| formula | symmetry | case | expt. | functional | remark | result |
|---|---|---|---|---|---|---|
| Mg₂HfZrCu₄ | P4/mmm | - | - | PBEsol | - | compression modulus 114 GPa |
| CeCoSi2 | Cmcm | - | - | PBEsol | - | magnetic moment per atom 0.1 μ_B/atom |
| C₂H₃AgClN | P2₁/m | at 3 GPa | - | HSE06+D3(BJ) | - | lowest zone-center optical phonon frequency (negative if imaginary) 33.21 1/cm |
| SbNO | Cc | - | - | B1WC | - | calculated energy band gap 2.6 eV |
| MgMnAu₃Sn | R3m | - | - | HSE06 | not the ground state | magnetic moment per atom 0.8 μ_B/atom |
| CsH₂I | Pmmn | +0.8% (001) biaxial strain | - | PBEsol | - | mean atomic volume 30 A^3/atom |
| Ag₄TiTe₃S | Cm | - | - | PBEsol | - | calculated direct gap E_g,dir 1.195 eV |
| HgCN₂ | R3̄m | - | - | PET-OMAD-S (machine-learned potential) | - | C11 73.14 GPa; C12 88.61 GPa; C13 69.60 GPa; C33 191.1 GPa; C44 -3.62 GPa |
| In₃Al₄P₃As₄ | R3m | - | - | PBEsol | - | mean atomic volume 24 A^3/atom |
| coloradoite (HgTe) | - | -3% (001) biaxial strain | unstrained HgTe (F-43m): band gap 0.0 eV (300 K) | BEEF-vdW | - | calculated energy band gap 0.0 eV |
| CdSnSiO₅ | C2/c | at 16 GPa | - | r2SCAN | - | lowest zone-center optical phonon frequency (negative if imaginary) 14.89 1/cm |
| NaCuSe | P-6m2 | - | - | SevenNet-l3i5 (machine-learned potential) | - | compression modulus 41 GPa |
| Cd₄SSeTe₂ | R3m | - | - | Stillinger-Weber (force field) | - | compression modulus 48 GPa |
| SrAu₂InSn | Imm2 | - | - | PBEsol | - | lowest zone-center optical phonon frequency (negative if imaginary) 32.74 1/cm |
| ordered Sc₀.₄In₀.₆N | Imm2 | - | - | r2SCAN | - | static k value 12 |
| antifluorite Mg₂Ge | Fm3̄m | - | Debye temperature 488 K (calorimetric, specific heat) | PBEsol | - | polycrystalline longitudinal sound velocity 5.950 km s⁻¹; transverse acoustic velocity v_T in polycrystalline form 3.713 km s⁻¹; Debye temperature Θ_D from the average sound velocity 438.5 K |
| Ag8CuNi | Cmmm | - | - | PBEsol | - | compression modulus 130 GPa |
| Sc₄S | R3̄m | at 2 GPa | - | r2SCAN | - | lowest zone-center optical phonon frequency (negative if imaginary) 84.22 1/cm |
| ordered CdS₀.₂₅Se₀.₇₅ | Pm | -1.6% (001) biaxial strain | - | HSE06 | - | calculated energy band gap 1.6 eV |
| ordered Ga₀.₇₅Al₀.₂₅As | Pmm2 | - | - | BEEF-vdW | - | mean atomic volume 24 A^3/atom |
| PbWO₄ | I4₁/a | using the CaWO₄ cell parameters | - | HSE06 | - | mean NN distance 1.890 Å; mean bond length between the Pb site and its 8 nearest neighbours 2.493 Å |
| Lu2ScInN4 | P4/mmm | - | - | PET-MAD-S 1.6 (machine-learned potential) | - | compression modulus 178 GPa |
| LuNi4Ge | F-43m | on the lattice of LuNi4Sn | - | HSE06 | - | density of electronic states g(E) within roughly 0.2 eV on either side of the Fermi level 0.530 states/eV per atom |
| AlSiCN | P3m1 | - | - | r2SCAN | - | lowest zone-center optical phonon frequency (negative if imaginary) 258.3 1/cm; orientation-averaged phonon thermal conductivity at 300 K 306.5 W m⁻¹ K⁻¹; 300 K lattice thermal conductivity (LTC) transverse to the c axis 341.5 W m⁻¹ K⁻¹; c-axis lattice thermal conductivity at 300 K 236.5 W m⁻¹ K⁻¹; isotropic average of the lattice thermal conductivity tensor at 300 K in the absence of isotopic disorder 316.2 W m⁻¹ K⁻¹ |